[r2SCAN meta-GGA] Cu2Rb2SeTe (P-6m2, hexagonal) (remark: without LO-TO splitting): highest-frequency Γ mode without LO–TO splitting = 204 cm⁻¹
[r2SCAN+D4] AlSrNaH6 (F-43m, cubic), [001]–[110] shear strain: +1.5% (remark: without LO-TO splitting): highest-frequency Γ mode without LO–TO splitting = 1590 cm⁻¹
[GGA-PBEsol] ZrCaGeO5 (C2/c, monoclinic), -0.8% biaxial strain parallel to (001) (remark: without LO-TO splitting): highest-frequency Γ mode without LO–TO splitting = 842 cm⁻¹
[r2SCAN meta-GGA] chalcopyrite ZnGeAs2 (I-42d), +3.6% biaxial strain in the (001) plane, other dimensions held (remark: without LO-TO splitting): highest-frequency Γ mode without LO–TO splitting = 249 cm⁻¹; vs experiment: unstrained ZnGeAs2 (I-42d): highest zone-centre phonon 276 cm⁻¹ (room-temperature micro-Raman)
[GGA-PBEsol] Mo3HfN4 (Pm-3m, cubic) (remark: without LO-TO splitting): highest-frequency Γ mode without LO–TO splitting = 512 cm⁻¹
[GGA-PBEsol] SrLiSb (P4/nmm, tetragonal) (remark: without LO-TO splitting): highest-frequency Γ mode without LO–TO splitting = 360 cm⁻¹
[rVV10] Sn2As2Te5 (P-3m1, trigonal), -1% biaxial strain parallel to (0001) (remark: without LO-TO splitting): highest-frequency Γ mode without LO–TO splitting = 168 cm⁻¹
[r2SCAN meta-GGA] Zn3PbSSe3 (P3m1, trigonal), fixed CdZn3SSe3 cell (remark: without LO-TO splitting): highest-frequency Γ mode without LO–TO splitting = 330 cm⁻¹
[DFT-LDA] K2NiF4-type ZnRb2F4 (I4/mmm, tetragonal) (remark: without LO-TO splitting): highest-frequency Γ mode without LO–TO splitting = 410 cm⁻¹
[GGA-PBEsol] GaHfCa (P4/nmm, tetragonal) (remark: without LO-TO splitting): highest-frequency Γ mode without LO–TO splitting = 184 cm⁻¹
[HSE06 hybrid DFT] Pt4CrHf (Pmmm, orthorhombic) (remark: not the ground state; doubtful; without LO-TO splitting): highest-frequency Γ mode without LO–TO splitting = 209 cm⁻¹
[r2SCAN meta-GGA] Co8N (Fm-3m) (remark: without LO-TO splitting): highest-frequency Γ mode without LO–TO splitting = 507 cm⁻¹
[PET-OMat-S (machine-learned potential)] CuTiHf (I4mm, tetragonal), under uniaxial strain of -3% in the [100] direction (remark: without LO-TO splitting): highest-frequency Γ mode without LO–TO splitting = 240 cm⁻¹
[GGA-PBEsol] CoMn2Ge (F-43m, cubic), (001) biaxial strain, ε_∥ = -3%, ε_⊥ = 0 (remark: without LO-TO splitting): highest-frequency Γ mode without LO–TO splitting = 305 cm⁻¹
[SevenNet-0 (machine-learned potential)] V2Ba2Se2OF2 (I4/mmm, tetragonal), under uniaxial strain of -1.5% in the [100] direction (remark: not the ground state; without LO-TO splitting): highest-frequency Γ mode without LO–TO splitting = 233 cm⁻¹
[GGA-PBEsol] Pd4AuSn (C2/m) (remark: without LO-TO splitting): highest-frequency Γ mode without LO–TO splitting = 204 cm⁻¹
[HSE06 hybrid DFT] In2AuSrGe (I4mm, tetragonal), under uniaxial strain of -0.5% in the [110] direction (remark: without LO-TO splitting): highest-frequency Γ mode without LO–TO splitting = 210 cm⁻¹
[GGA-PBEsol] CsBaAs (P4/nmm) (remark: without LO-TO splitting): highest-frequency Γ mode without LO–TO splitting = 118 cm⁻¹
[r2SCAN meta-GGA] BaFBr (P-6m2, hexagonal) (remark: without LO-TO splitting): highest-frequency Γ mode without LO–TO splitting = 260 cm⁻¹
[PET-OMAD-S (machine-learned potential)] SiS2 (Pna21), -0.75% biaxial strain in the (001) plane (remark: without LO-TO splitting): highest-frequency Γ mode without LO–TO splitting = 562 cm⁻¹; vs experiment: unstrained SiS2 (bulk chain structure of edge-sharing tetrahedra, Ibam): highest zone-centre phonon 630 cm⁻¹ (Raman)
[PET-MAD-S 1.6+D3(BJ) (machine-learned potential)] InTe (R3m, rhombohedral), -1.5% biaxial strain parallel to (0001) (remark: without LO-TO splitting): highest-frequency Γ mode without LO–TO splitting = 212 cm⁻¹
[PET-OMat-S (machine-learned potential)] Cu4WHf (F-43m, cubic) (remark: without LO-TO splitting): highest-frequency Γ mode without LO–TO splitting = 333 cm⁻¹
[PET-OMat-S (machine-learned potential)] GaAl4P4As (Imm2, orthorhombic) (remark: without LO-TO splitting): highest-frequency Γ mode without LO–TO splitting = 455 cm⁻¹
[rev-vdW-DF2] trigonal Se, [0001]–[1-100] shear strain: +1.12% (remark: without LO-TO splitting): highest-frequency Γ mode without LO–TO splitting = 204 cm⁻¹; vs experiment: unstrained Se (trigonal, P3121): highest zone-centre phonon 29.5 meV (A1 mode, Raman)